Formula & Space group & Case & Functional & Remark & Result & experiment \\
\hline
Hf3Nb3C4 & P3m1 & - & DFT-PBE & - & density of states within about 0.2 eV of the Fermi energy 0.490 states/eV per atom & - \\
Zr4CAs4 & I4/mmm & at 1.5 GPa & DFT-PBEsol & - & lattice parameter a 4.617 Å; c lattice constant 21.30 Å; ρ 4.949 g/cc; nearest-neighbor distance averaged over all atoms 2.487 Å; shortest bond length from As to its first coordination sphere 2.571 Å; distance from As to its farthest first-shell neighbor 2.813 Å & - \\
In6PAs3Sb2 & P3m1 & -1.2% biaxial strain in the (0001) plane & DFT-PBE & - & strain along the (0001) plane normal 0.679 % & - \\
hawleyite (cadmium sulphide) & - & - & MACE-MPA-0 (machine-learned potential) & doubtful: it includes the strain energy of another functional's geometry & formation enthalpy -0.63 eV atom⁻¹ & formation enthalpy -148 kJ/mol (give or take 0.022, at 298 K, by oxide melt solution calorimetry) \\
Ge3Si3N8 & R3 & -3.6% uniaxial strain along [0001] & PBEsol+D3(BJ) & - & computed band gap E_g 2.99 eV & - \\
ordered LiTa0.5Nb0.5S3 & R3 & -2% biaxial strain in the (0001) plane & PET-OMat-S (machine-learned potential) & - & atomic volume 19.2 Å³/atom & - \\
Pt6TiSi2 & P-62m & - & PET-OMAD-S (machine-learned potential) & - & minimum optical phonon frequency ω_min at the Γ point (imaginary modes negative) 14.88 1/cm & - \\
ScGaAs2O8 & P-4 & - & DFT-PBEsol & - & second-order elastic constant C33 33.20 GPa; second-order elastic constant C44 8.16 GPa & - \\
ScHf2TaO8 & I-4 & +1% biaxial strain in the (001) plane & DFT-PBEsol & - & strain-induced change in total energy 3.077 meV per atom; direction-averaged in-plane stress σ_ip (positive for tension) 4.874 GPa & - \\
GeC & P63/mmc & started as NiAs type & rev-vdW-DF2 & - & density of states within about 0.2 eV of the Fermi energy 0.285 states/eV per atom; Fermi velocity averaged over the Fermi surface 6.878 10⁵ m/s; ΔE relative to P63/mmc 458.0 meV per atom & - \\
TaTi2VSi4 & Pmmm & - & DFT-PBE & - & distance from Si to its farthest first-shell neighbor 2.936 Å & - \\
Ti2CN & P-3m1 & +2.25% uniaxial strain along [0001] & DFT-PBE & - & computed band gap E_g 0.00 eV & - \\
Cr2Si2O7 & C2/m & - & PBE+U & - & magnetic moment per atom 0.00 μ_B/atom & - \\
NbVO4 & Cmmm & +0.75% biaxial strain in the (001) plane & MACE-MPA-0 (machine-learned potential) & not the ground state & strain-induced change in total energy 1.006 meV per atom; direction-averaged in-plane stress σ_ip (positive for tension) 1.824 GPa & - \\
melilite-type Eu2MgSi2O7 & - & - & PBE+U & - & formation enthalpy -3.37 eV atom⁻¹ & - \\
Li3AgAuF5 & Imm2 & - & PBE+D3(BJ) & - & atomic volume 10.6 Å³/atom & - \\